- SnSrO (P21/m, no. 11): r²SCAN net magnetization 0.0 Bohr magnetons per atom
- MgFe2O4 (Fd-3m): r²SCAN net magnetization 0.0 Bohr magnetons per atom [measured: saturation moment per atom 0.157 μB (spinel)]
- PaGdO4 (R-3m, no. 166): r²SCAN net magnetization 0.0 Bohr magnetons per atom
- ZrZnN (Pbcm, no. 57): r²SCAN net magnetization 0.0 Bohr magnetons per atom
- IrScS3 (C2/m, no. 12): r2SCAN+rVV10 net magnetization 0.0 Bohr magnetons per atom
- FeMnYB2 (I-4m2, no. 119): r²SCAN (remark: the magnetic order is undecided) net magnetization 0.0 Bohr magnetons per atom
- CoBiYO6 (P21/c, no. 14): r2SCAN+U+rVV10 net magnetization 0.0 Bohr magnetons per atom
- Zr9Ni9Al2Si7 (P-6m2): r²SCAN (remark: the magnetic order is undecided) net magnetization 0.0 Bohr magnetons per atom
- Cu2MnTiO6 (P2/m): r2SCAN+U net magnetization 0.0 Bohr magnetons per atom
- Rh2Mn2S5 (C2/c, no. 15): r2SCAN+rVV10 net magnetization 0.0 Bohr magnetons per atom
- TlPd2TiO5 (P4mm): r²SCAN net magnetization 0.0 Bohr magnetons per atom
- AlMn4Ge (Amm2, no. 38): r²SCAN net magnetization 1.0 Bohr magnetons per atom
- Cr2NbC2 (R-3m, no. 166): r²SCAN net magnetization 0.0 Bohr magnetons per atom
- LaAuO3 (Pnma): HSE net magnetization 0.0 Bohr magnetons per atom
- copper(II) oxysulfate (Cu2O(SO4)) (Fddd, no. 70): HSE net magnetization 0.0 Bohr magnetons per atom [measured: CuS0.5O2.5 (alloy, C2/m): saturation moment per atom 0.0575 μB (along b, 1.5 K, neutron diffraction)]
- SnScCuS3 (Cmc21, no. 36): r2SCAN+rVV10 net magnetization 0.0 Bohr magnetons per atom